Simulation summary

crystal	space group	case	theory	remark	result	experiment
SnSi₅	P3m1, #156	-	GGA-PBE	-	ρ 3.155 g cm⁻³; mean nearest-neighbour (NN) spacing 2.400 Å; a 3.999 Å; length of lattice vector c 9.846 Å; mean Sn-site bond distance (CN = 4) 2.549 Å	-
Pb₂NbZrO₆	P4/mmm, #123	-	CHGNet 0.3.0 (machine-learned potential)	-	volume per atom 14.4 Å3/atom	-
LiFeAlF₆	P321, #150	-	PBE+U	-	maximum site-projected spin moment 3.800 Bohr magnetons	-
SnSi2O6	C222	at 5 GPa	GGA-PBE	-	volume per atom 15.5 Å3/atom	-
AlInO₃	R3̄c, #167	-	r²SCAN	-	formation energy per atom -2.48 eV/atom	-
WC-type WN	-	-1.5% biaxial strain in the (11-20) plane	GGA-PBE	-	lowest zone-center optical phonon frequency (negative if imaginary) 476.9 cm⁻¹	-
ReMoO₆	P4/mmm, #123	-	LDA	-	formation energy per atom -2.11 eV/atom	-
ordered Ni₂Si₀.₅Ge₀.₅	P6̄m2, #187	-	GGA-PBEsol	-	formation energy per atom -0.45 eV/atom	-
Pb3STe2	Cmcm	-	GGA-PBEsol	-	formation energy per atom -0.39 eV/atom	-
Fe	I4/mmm, #139	-3% biaxial strain in the (100) plane, other dimensions held	GGA-PBE	-	mean nearest-neighbour (NN) spacing 2.346 Å; d_min(Fe–first shell) 2.346 Å; first-shell Fe bond distance (max.) 2.455 Å	-
Mo3S4Se2	-	sheet	GGA-PBE	-	mean nearest-neighbour (NN) spacing 2.439 Å; vertical height h between the lowest and highest atoms 3.280 Å; a 5.588 Å; mean Mo-site bond distance (CN = 6) 2.456 Å	-
InI	Cmcm, #63	-	r²SCAN	-	a 4.880 Å; lattice constant b 12.89 Å; length of lattice vector c 4.818 Å; ρ 5.299 g cm⁻³; mean nearest-neighbour (NN) spacing 3.222 Å; d_min(I–first shell) 3.222 Å	a = 4.75, b = 12.76, c = 4.91 Å (diffraction, on the paper's own axes), density = 5.32 g/cm³
CsCl-type RuAl	-	-	r²SCAN	-	ρ 8.019 g cm⁻³; mean nearest-neighbour (NN) spacing 2.583 Å; a 2.982 Å; mean Al-site bond distance (CN = 8) 2.583 Å	density = 7.87 g/cm³ (CsCl type (B2), theoretical density), a = 2.992 Å (quoted from Fleischer et al.)
Ga₂AlPAs₂	P3m1, #156	+2.4% uniaxial strain along [0001]	GGA-PBE	doubtful	direction-averaged optical dielectric constant 11.81	-
In₂GaTe₂Se	Immm, #71	-	PBEsol+D3(BJ)	-	average DOS within approximately ±0.2 eV of the Fermi level 0.369 states/eV per atom	-
CuAlO₂	R3m, #160	at 1.5 GPa	LDA	-	theoretical band gap Eg 0.00 eV	-
LuYO₃	P3m1, #156	-	GGA-PBE	-	hole effective mass (harmonic mean over directions) 0.894 m_e	-
ordered Sn₀.₂₅Ge₀.₇₅Se₀.₇₅Te₀.₂₅	Pm, #6	-	r²SCAN	doubtful: it includes the strain energy of another functional's geometry	formation energy per atom -0.17 eV/atom	-
AuPb₂Sn₂	Ccc2, #37	-	PET-OMAD-S (machine-learned potential)	-	volume per atom 26.7 Å3/atom	-
delafossite CuInO2	R-3m	-	PET-OMat-S+D3(BJ) (machine-learned potential)	-	lowest zone-center optical phonon frequency (negative if imaginary) 124.2 cm⁻¹	-
wurtzite MgSe	P63mc	+1.8% shear strain between [0001] and [11-20]	LDA	-	hole effective mass (harmonic mean over directions) 0.451 m_e	-
ordered InP₀.₅Sb₀.₅	R3m, #160	-	GGA-PBE	-	volume per atom 31.3 Å3/atom	-
AgAl	Cmmm	at 2.5 GPa	GGA-PBE	-	volume per atom 16.8 Å3/atom	AgAl (R-3m) at ambient pressure: volume = 17.18 Å³/atom (diffraction)
rock-salt PbTe	-	+1.5% uniaxial strain along [111], other dimensions held	GGA-PBE	-	theoretical band gap Eg 0.77 eV	unstrained PbTe (rock salt, Fm-3m): band gap = 0.31 eV (300 K)